Simulation summary

ZrCuIn$_{2}$ (P4/mmm, tetragonal)
functional: DFT (PBEsol)
K$_{0}$: 106 GPa

Pb3CdS4 (C2/m)
functional: DFT-LDA
K$_{0}$: 69 GPa

Ag3NbS2Te2 (C2)
functional: DFT (r2SCAN)
K$_{0}$: 45 GPa

InAlO2 (P63/mmc)
functional: DFT (r2SCAN)
K$_{0}$: 169 GPa

CeIr (P6$_{3}$/mmc, hexagonal)
functional: DFT (PBEsol)
K$_{0}$: 128 GPa

Ge$_{3}$S$_{2}$Te (P$\bar{3}$m1, trigonal)
functional: PET-MAD-S 1.6 (machine-learned potential)
K$_{0}$: 59 GPa

Y$_{4}$Ga$_{3}$Si (Cm, monoclinic)
functional: DFT (PBEsol)
remark: doubtful: it relaxed to a cell whose proportions differ from the given one's by over 8%
K$_{0}$: 79 GPa

In2Al2PBi3 (P3m1)
functional: DFT (PBEsol)
K$_{0}$: 44 GPa

CsPd$_{2}$H (Fd$\bar{3}$m, cubic)
functional: MACE-MPA-0 (machine-learned potential)
K$_{0}$: 58 GPa

Ag2CuZn (P4mm)
functional: DFT (PBEsol)
K$_{0}$: 126 GPa

Nb$_{5}$Zn (Cmmm, orthorhombic)
functional: DFT (PBEsol)
K$_{0}$: 174 GPa

Sc3S4 (I4/mmm)
functional: PET-MAD-S 1.6 (machine-learned potential)
K$_{0}$: 81 GPa

BeCuAlSe3 (Cm)
functional: DFT (r2SCAN)
K$_{0}$: 74 GPa

TeSe (C2, monoclinic)
functional: PET-OMAD-S (machine-learned potential)
K$_{0}$: 29 GPa

CuAl$_{4}$ (R$\bar{3}$m, rhombohedral)
functional: SevenNet-l3i5 (machine-learned potential)
K$_{0}$: 91 GPa

NbRh$_{2}$Al (P4/mmm, tetragonal)
functional: hybrid DFT (HSE06)
K$_{0}$: 235 GPa

Mg2SiGeAs4 (I-4)
functional: DFT (PBEsol)
K$_{0}$: 60 GPa

Lu$_{2}$SnN (R$\bar{3}$m, rhombohedral)
functional: DFT (PBEsol)
K$_{0}$: 111 GPa

Hf$_{4}$GaSnN$_{2}$ (P$\bar{6}$m2, hexagonal)
functional: MACE-MPA-0 (machine-learned potential)
K$_{0}$: 142 GPa

Zn$_{4}$TeS$_{3}$ (P6$_{3}$mc, hexagonal)
functional: DFT (PBEsol)
K$_{0}$: 69 GPa

FeGaGe (F$\bar{4}$3m, cubic)
functional: HISS
K$_{0}$: 133 GPa

NiRhCo8 (P4/m)
functional: DFT (PBEsol)
K$_{0}$: 234 GPa

MgZr$_{3}$C (Pm$\bar{3}$m, cubic)
functional: DFT (PBEsol)
K$_{0}$: 127 GPa

La$_{2}$NiTe (R$\bar{3}$m, rhombohedral)
functional: DFT (PBEsol)
K$_{0}$: 59 GPa

Mg$_{4}$Pt$_{2}$GaSi (P$\bar{6}$m2, hexagonal)
functional: PET-OMAD-S (machine-learned potential)
K$_{0}$: 95 GPa

Zr2VMo3N6 (P312)
functional: DFT (PBEsol)
K$_{0}$: 321 GPa

MoRh$_{6}$Sn (P4/mmm, tetragonal)
functional: PET-OMAD-S (machine-learned potential)
K$_{0}$: 245 GPa

Ta$_{6}$Ni$_{3}$Pt (Amm2, orthorhombic)
functional: DFT (PBEsol)
remark: doubtful: it relaxed to a cell whose proportions differ from the given one's by over 8%
K$_{0}$: 227 GPa

OsPdBi (F-43m)
functional: PBEsol+SOC
K$_{0}$: 149 GPa

Rb3KO2 (P-4m2)
functional: PET-OMat-S (machine-learned potential)
K$_{0}$: 26 GPa

Ta3MoSi2 (Cmmm)
functional: DFT (PBEsol)
K$_{0}$: 216 GPa

tungsten mononitride (Pnma, orthorhombic)
functional: DFT (PBEsol)
K$_{0}$: 396 GPa
expt.: WN (P-6m2): bulk modulus 342 GPa (powder, hydrostatic volume compression)